Computed values

Formula & Space group & Functional & Result & experiment \\
\hline
ordered GaTe$_{0.5}$Se$_{0.5}$ & Pmma & HSE06+D3 & calculated E$_g$^dir 0.93 eV; calculated band gap with SOC 0.85 eV; mass per unit volume 5.46 g/cm³; E$_{compound}$ − E$_{competing}$ phases 19 meV per atom & GaTe0.5Se0.5 (alloy, monoclinic, C2/m): band gap 1.8 eV (nanostructure, photoluminescence) \\
Be9C3N2 & Immm & DFT-HSE06 & calculated E$_g$^dir 2.61 eV & - \\
LaSn$_2$Se$_2$I$_3$ & Cmcm & DFT-HSE06 & calculated E$_g$^dir 2.05 eV & - \\
FrAt & Pm-3m & DFT-HSE06 & calculated E$_g$^dir 3.55 eV & - \\
Cu$_2$Si$_2$O$_5$ & P2$_1$ & DFT-r2SCAN & calculated E$_g$^dir 2.16 eV & - \\
kusachiite (copper bismuth oxide) & - & DFT-HSE06 & calculated E$_g$^dir 3.26 eV & - \\
ZnInGaP$_4$H$_4$ & I-4 & DFT-HSE06 & calculated E$_g$^dir 2.83 eV; mass per unit volume 3.18 g/cm³ & - \\
ordered In$_{0.25}$Ga$_{0.75}$Sb & P-43m & DFT-HSE06 & calculated E$_g$^dir 0.53 eV & In0.25Ga0.75Sb (alloy, F-43m): band gap 0.5 eV (polycrystal, 300 K, electrical and optical) \\